LiPb4GdTh6Cl36 in P-3, #147 | r2SCAN+rVV10 | volume: 30.2 Å³ per atom
rock-salt HoSe in Fm-3m, #225 | r2SCAN meta-GGA (remark: 4f levels left out) | theoretical band gap: 0.00 eV
BiAs3O6 in P4332, #212 | r2SCAN+rVV10 | shear modulus: 14 GPa | Young's modulus: 35 GPa
Zn2SiSe4 in I-42m, #121 | HSE06 hybrid DFT | theoretical band gap: 3.03 eV
FeAl12Mo11O36 in Cm, #8 | r2SCAN+U (remark: the magnetic order is undecided) | largest atomic moment: 3.94 μB | magnetisation: 0.00 T | lead of parallel spins over the best other order: -67 meV per magnetic atom
NiZn3 (11-20) in P63/mmc, #194, spin-unpolarized | r2SCAN meta-GGA | surface energy: 1.25 J/m²
GdCu2O4 in C2/c, #15, neutral missing oxygen atom, O-rich limit | r2SCAN meta-GGA | defect formation energy: 2.55 eV
NbMoS4 (010) in Pmmn, #59 | r2SCAN meta-GGA | work function: 6.21 eV
CrSi2N4 in R3m | r2SCAN meta-GGA | net moment: 0.00 μB per atom
CuHgBeAlTe4 in I-4, #82 | r2SCAN meta-GGA | energy of formation: -0.37 eV per atom
Ta3O7Br in Cmcm, #63 | r2SCAN meta-GGA | volume: 15.3 Å³ per atom
Pt7Al (110) in Fm-3m, #225 | r2SCAN meta-GGA | work function: 5.18 eV
CaCu2ZrO4 in Pbcm, #57 | HSE06 hybrid DFT | theoretical band gap: 3.52 eV
Ca2AuSb (331) in Fm-3m, #225 | r2SCAN meta-GGA | surface energy: 0.61 J/m²
Nb2BC in Cmcm, #63 | r2SCAN+rVV10 | bulk modulus: 277 GPa
HfMo6S14Cl12 in C2/m, #12 | r2SCAN+D4 | bulk modulus: 23 GPa
Hg3TeSe2 in C2, #5 | r2SCAN+D4 | binding energy of a hydrogen-like donor: 22.4 meV | orbital radius of a hydrogen-like donor: 14.3 Å | static permittivity that screens a point charge: 22.9
SrCa2Ni3Ir3 (001) in P2, #3, spin-unpolarized | r2SCAN meta-GGA | surface energy: 1.07 J/m²
Na2Mo3Se4 in P-1, #2 | r2SCANh | energy of formation: -0.89 eV per atom
TcTe7S4O27Cl in P1, #1 | r2SCAN+rVV10 (remark: the magnetic order is undecided) | largest atomic moment: 2.22 μB | magnetisation: 0.08 T | lead of parallel spins over the best other order: 0.0 meV per magnetic atom
GeO2 in Pbcn, #60 | HSE06 hybrid DFT | theoretical band gap: 4.01 eV [observed: GeO2 (rutile, P42/mnm): band gap = 4.68 eV (10 K, optical absorption)]
antipolar orthorhombic ZrO2 | r2SCAN meta-GGA | scattering efficiency of the strongest Raman line above 50 cm⁻¹: 105.0 10⁻⁹ per cm and steradian | scattering efficiency of all the Raman lines above 50 cm⁻¹, longitudinal ones aside: 894.2 10⁻⁹ per cm and steradian | share of the strongest Raman line in the spectrum's area: 12 % | highest vibration at Γ, without the longitudinal shift: 793 cm⁻¹ [observed: ZrO2 (monoclinic, P21/c): highest zone-centre phonon = 753 cm⁻¹ (powder, Raman spectroscopy)]
TiTa3S6 in Pmma, (001) surface | r2SCAN+rVV10 | work function: 4.17 eV
Ba13Au14Sb14 (01-11) in P-3, #147 | r2SCAN meta-GGA | work function: 3.76 eV